According to MS-PBEl, InGa2Al2Sb5 (Imm2, orthorhombic) has a calculated band gap of 0.54 eV.
At the GGA-PBEsol level, In3BN2As2 (Cm) (on the lattice of Ga3BN2As2) (remark: without LO-TO splitting) shows a highest zone-center phonon of 1021 cm-1.
At the TM level, tetragonal Fe2B (I4/mcm, tetragonal) shows a magnetic moment of 1.31 μB/atom. Measurements on it find a net moment of 1.27 μB/atom (at a low temperature, by magnetometry, on a single crystal).
At the HSE03 level, Ni2Ga2Sn (P-3m1) (-1.5% biaxial strain in the (0001) plane) shows a lowest optical phonon at the zone centre (negative if imaginary) of 108.5 cm⁻¹.
At the HSE level, Na2Se (Fdd2, orthorhombic) shows a volume of 25.3 Å³/atom. Measurements on Na2Se (Fm-3m) find a volume of 26.31 Å³/atom (diffraction).
At the MACE-MPA-0 (machine-learned potential) level, Sc3PtO (Pm-3m, cubic) shows a bulk modulus of 114 GPa.
According to AM05, TaO (R-3m, rhombohedral) has a volume of 10.8 Å³/atom. In experiments on TaO (Fm-3m), the volume is 10.50 Å³/atom (diffraction).
At the PET-MAD-S 1.6+D3(BJ) (machine-learned potential) level, ordered Cd0.625Hg0.375S (P3m1, trigonal) shows a formation energy of -0.64 eV/atom.
According to HISS, Ti3S2Te4 (P3m1, trigonal) has a calculated band gap of 0.00 eV.
At the MACE-MPA-0+D3(BJ) (machine-learned potential) level, CCl2F2 (Fdd2, orthorhombic) (remark: doubtful: it relaxed to a cell whose proportions differ from the given one's by over 8%; without LO-TO splitting) shows a highest zone-center phonon of 997 cm-1.
According to MACE-MPA-0 (machine-learned potential), Cd3In3P3Se2S (Cm, monoclinic) has a volume of 27.4 Å³/atom.
According to GGA-PBEsol, Ba2Se3 (I41md, tetragonal) has a volume of 30.6 Å³/atom.